Calculated properties

[optPBE-vdW] bismuth-IV: density of states within about 0.2 eV of the Fermi level = 0.553 states/eV per atom
[PBEsol] tetragonal Ni8B3C in P422, tetragonal: volume = 8 Å³ per atom
[r²SCAN+rVV10] K2AsGeH in P21/m: mean distance from the K site to its first shell of neighbours = 2.627 Å
[B1WC] monoclinic Ag2SiTe3 in Cc, monoclinic: calculated band gap = 1.1 eV
[MACE-MPA-0 (machine-learned potential)] V5Mn6Si in Cmmm: shear modulus (Hill average) = 110.5 GPa, Young's modulus (Hill average) = 287.4 GPa, Poisson's ratio (Hill average) = 0.300, longitudinal speed of sound in a polycrystal = 7.333 km/s, transverse speed of sound in a polycrystal = 3.921 km/s, elastic Debye temperature = 572.9 K
[SevenNet-l3i5 (machine-learned potential)] PtPd3Ni4 in I4/mmm, +3% biaxial strain in the (001) plane: energy relative to the unstrained cell = 9.807 meV/atom, mean in-plane stress, positive in tension = 3.484 GPa
[BEEF-vdW] MoP2 in Cmc21: volume = 15 Å³ per atom
[GFN1-xTB (tight binding)] Pb3ZnSe4 in P-43m: volume = 34 Å³ per atom
[SevenNet-l3i5 (machine-learned potential)] Ga5N3P2 in R3m, +1.5% biaxial strain in the (0001) plane: energy relative to the unstrained cell = 3.284 meV/atom, mean in-plane stress, positive in tension = 2.319 GPa
[HISS] Co2Cu7Sn3 in Imm2: net moment = 0.3 μB per atom
[HSE06] tetragonal Ta3Bi4 in I4/mmm, tetragonal (remark: doubtful: it includes the strain energy of another functional's geometry): energy of formation = 0.2 eV per atom
[PBEsol] rhombohedral Ga2B2P3Sb in R3m, rhombohedral: hole mass (harmonic mean over directions) = 0.236 m_e
[MACE-MPA-0 (machine-learned potential)] tetragonal ScPdLiAl in I-4m2, tetragonal: lowest optical phonon at the zone centre (negative if imaginary) = 148.2 cm⁻¹
[PBEsol] tetragonal Fe2Ni12GaSn in I4/mmm, tetragonal: net moment = 0.7 μB per atom
[r2SCAN] Ba4O3 in R-3m: energy of formation = -2.4 eV per atom
[PBEsol] NiZnAs in Pmn21: energy of formation = -0.2 eV per atom
[r2SCAN] monoclinic Fe2Co3Ni4 in C2/m, monoclinic: density of states within about 0.2 eV of the Fermi level = 0.623 states/eV per atom, spin polarisation near the Fermi level = -56.62 %, largest spin moment on one atom = 3.026 μB
[rVV10] triclinic C32H30O8S2 in P-1, triclinic, at 2 GPa: lattice constant a = 4.853 Å, lattice constant b = 10.15 Å, lattice constant c = 12.96 Å, density = 1.629 g/cm³, mean distance to the nearest neighbour = 1.163 Å, shortest distance from C to its first shell of neighbours = 1.085 Å [experiment: C32H30O8S2 (P-1): a = 5.055, b = 10.551, c = 13.479 Å (single crystal, 100 K, single-crystal X-ray diffraction, on the paper's own axes)]
[PBEsol] monoclinic Sr2ZrIrO6 in C2/m, monoclinic: density of states within about 0.2 eV of the Fermi level = 0.499 states/eV per atom, spin polarisation near the Fermi level = -23.42 %, largest spin moment on one atom = 0.318 μB
[PBEsol] tetragonal Ni6InSb in P4/mmm, tetragonal: volume = 12 Å³ per atom
[MACE-MPA-0 (machine-learned potential)] Y4LaSb5 in I4/m: volume = 31 Å³ per atom
[PET-MAD-S 1.6 (machine-learned potential)] HfZrIn6 in P4/mmm: shear modulus (Hill average) = 38.66 GPa, Young's modulus (Hill average) = 99.24 GPa, highest zone-centre vibration of the computed cell = 181.0 cm⁻¹, energy relative to the P4/nmm order = -0.149 meV/atom, Poisson's ratio (Hill average) = 0.283, longitudinal speed of sound in a polycrystal = 3.766 km/s
[HSE06] monoclinic SiGe5N8 in Pm, monoclinic (remark: doubtful: two programs disagree under PBEsol): hole mass (harmonic mean over directions) = 7.023 m_e
[HSE06] cubic strontium nitride chloride (Sr2NCl) in Fd-3m, cubic (remark: doubtful): hole mass (harmonic mean over directions) = 2.042 m_e